crystal & space group & case & functional & result & experiment \\
\hline
WTa$_2$Si$_6$ & C222 & - & r2SCAN meta-GGA & cell length a 4.708 Å; b-axis length 8.239 Å; length of lattice vector c 6.518 Å; theoretical density 9.382 g/cm³; ⟨d$_{NN}$⟩ 2.547 Å & - \\
CuAuCaGe$_2$ & I$\bar{4}$m2 & - & r2SCAN meta-GGA & cell length a 4.256 Å; length of lattice vector c 10.41 Å; theoretical density 7.851 g/cm³; ⟨d$_{NN}$⟩ 2.644 Å & - \\
RbMg4P2As & P4/mmm & - & r2SCAN meta-GGA & cell length a 4.386 Å; length of lattice vector c 10.40 Å; theoretical density 2.652 g/cm³; ⟨d$_{NN}$⟩ 2.717 Å & - \\
Hg$_3$CdTe$_4$ & R3m & P = 0.5 GPa & r2SCAN meta-GGA & cell length a 4.631 Å; length of lattice vector c 45.27 Å; theoretical density 7.257 g/cm³; ⟨d$_{NN}$⟩ 2.832 Å; shortest Cd–X distance (X in the first shell) 2.829 Å; maximum distance from Cd to its first-shell neighbors 2.831 Å & - \\
Ge6SiC & Pm & - & DFT (PBEsol) & cell length a 6.551 Å; b-axis length 3.809 Å; length of lattice vector c 6.606 Å; theoretical density 5.085 g/cm³; ⟨d$_{NN}$⟩ 2.204 Å; cell angle beta (conventional cell) 109.5 deg & - \\
ilmenite-type NbLiO$_3$ & - & - & r2SCAN meta-GGA & cell length a 5.209 Å; length of lattice vector c 14.22 Å; theoretical density 4.408 g/cm³; ⟨d$_{NN}$⟩ 1.936 Å; shortest Li–X distance (X in the first shell) 2.143 Å; maximum distance from Li to its first-shell neighbors 2.249 Å & a = 5.212, c = 14.356 Å (powder, Powder X-ray Rietveld refinement); NbLiO3 (point group 3m, R3c): density = 4.7 g/cm³ (single crystal) \\
NbTa$_5$C$_4$ & P4/m & P = 6 GPa & r2SCAN meta-GGA & cell length a 6.146 Å; length of lattice vector c 3.125 Å; theoretical density 14.71 g/cm³; ⟨d$_{NN}$⟩ 2.308 Å; shortest C–X distance (X in the first shell) 2.299 Å; maximum distance from C to its first-shell neighbors 2.601 Å & - \\
Al$_2$Ga$_2$As$_3$Sb & C2 & - & r2SCAN meta-GGA & cell length a 12.94 Å; b-axis length 5.796 Å; length of lattice vector c 5.795 Å; theoretical density 4.611 g/cm³; ⟨d$_{NN}$⟩ 2.482 Å; cell angle beta (conventional cell) 116.6 deg & - \\
SeO$_2$ & Pmc2$_1$ & +2% uniaxial strain parallel to [010] & HSE06+D3 & cell length a 5.066 Å; b-axis length 4.591 Å; length of lattice vector c 7.722 Å; theoretical density 4.103 g/cm³; ⟨d$_{NN}$⟩ 1.675 Å; shortest O–X distance (X in the first shell) 1.616 Å & unstrained SeO2 (downeyite, P42/mbc): density = 4.161 g/cm³ (X-ray) \\
SbN$_9$ & R$\bar{3}$ & P = 2 GPa & r2SCAN+D3(BJ) & cell length a 7.033 Å; length of lattice vector c 18.37 Å; theoretical density 3.138 g/cm³; ⟨d$_{NN}$⟩ 1.261 Å; shortest Sb–X distance (X in the first shell) 2.163 Å; maximum distance from Sb to its first-shell neighbors 2.163 Å & - \\
BaPtZnIn & Cm & - & r2SCAN meta-GGA & cell length a 7.804 Å; b-axis length 4.506 Å; length of lattice vector c 6.600 Å; theoretical density 7.981 g/cm³; ⟨d$_{NN}$⟩ 2.884 Å; average distance from Zn to its 6 nearest neighbors 2.723 Å & - \\
inverse Heusler SnRuMn$_2$ & F$\bar{4}$3m & - & r2SCAN meta-GGA & cell length a 6.310 Å; theoretical density 8.714 g/cm³; ⟨d$_{NN}$⟩ 2.732 Å; shortest Sn–X distance (X in the first shell) 2.732 Å; maximum distance from Sn to its first-shell neighbors 2.732 Å & - \\